Gd4SnPTe2 (space group P2/m, monoclinic) by HSE06 hybrid DFT -> magnetic moment 3.5 μB/atom
Li2Ti3TaO8 (space group P4332, cubic) by OFR2 (remark: doubtful: it includes the strain energy of another functional's geometry) -> E_form -2.8 eV per atom
CuAg5 (space group Cmmm, orthorhombic), (001) plane strained biaxially by -1.5% by r2SCAN meta-GGA -> mean atomic volume 16 Å³ per atom
Ba2HfZrSb4 (space group P2/m, monoclinic) by DFT (PBEsol) -> E_form -0.8 eV per atom
δ-Pd2Al3 (space group P-3m1), +1.12% shear strain between [0001] and [11-20] by N12 -> DOS near EF (about ±0.2 eV) 0.249 states/eV per atom, elastic strain energy 0.327 meV per atom, shearing stress 0.618 GPa
Cd2ZnS2Se (space group I4mm, tetragonal) by r2SCAN meta-GGA -> E_form -0.6 eV per atom
alpha-silver gallium oxide (space group R-3m, rhombohedral), (0001) plane strained biaxially by +2.25% by HSE06+BSE -> refractive index n at 589 nm with electron-hole interaction 2.503
HfCr3Al2C2 (space group P3m1) by DFT (PBEsol) -> lowest zone-center optical phonon frequency (negative if imaginary) 84.93 1/cm
RuPd2NiSi4 (space group Pm), -1% uniaxial strain along [010] by r2SCAN meta-GGA -> unit-cell parameter a 5.585 Å, cell parameter along the b axis 3.117 Å, unit-cell edge length c 6.268 Å, density 7.380 g/cm³, nearest-neighbor distance averaged over all atoms 2.379 Å, distance from ruthenium to the closest atom in its first coordination shell 2.421 Å
Pt6Mn5Cu (space group C2/m) by HSE06 hybrid DFT (remark: not the ground state) -> magnetic moment 1.9 μB/atom
Ag2ZnSiSSe3 (space group Cm, monoclinic) by DFT (PBEsol) -> G_Hill 19.01 GPa, Hill-averaged Young's modulus 51.82 GPa, νH 0.363, longitudinal acoustic velocity (polycrystalline average) 4.087 km/s, polycrystalline transverse sound velocity 1.893 km/s
uranium trisilicide (space group Pm-3m, cubic), +1.5% equibiaxial strain in (001), other strain components zero by HSE06 hybrid DFT -> calculated electronic band gap 0.0 eV [measured: unstrained USi3 (Pm-3m): band gap = 0 eV (a metal, no gap)]
IrCr2AsO8 (space group Cmmm, orthorhombic) by DFT (PBEsol) -> magnetic moment 0.3 μB/atom
TaNbSe (space group P4mm, tetragonal) by rVV10 -> mean atomic volume 20 Å³ per atom
Rb2SnPo2 (space group Ibam, orthorhombic) by r2SCAN meta-GGA -> directionally averaged hole effective mass (harmonic mean) 1.135 m0
copper metavanadate (space group P-1, triclinic), under uniaxial strain of +2% in the [001] direction by r2SCAN meta-GGA (remark: doubtful) -> CBM effective mass 3.34 m0